First-principles data

Compound & Space group & System & Theory & Result & experimental value \\
\hline
zinc-blende gallium(III) arsenide & No. 216 & under biaxial strain of -1% in the (110) plane & DFT-PBEsol & cell volume per atom 22.3 Å³/atom & unstrained GaAs (F-43m): volume 22.59 Å³/atom (diffraction) \\
HfNbMn$_{2}$ & No. 123 & - & vdW-DF & magnetic moment per atom 0.12 μ_B/atom & - \\
InGa$_{3}$Al$_{4}$N$_{8}$ & No. 160 & - & HISS & computed min. direct gap 3.392 eV & - \\
rutile germania & - & applied [001]–[100] shear of +5.4% & DFT-PBEsol & ε$_{s}$ 14.4 & unstrained GeO2 (P42/mnm): static permittivity 14.5 (single crystal, in the basal plane, infrared reflectance) \\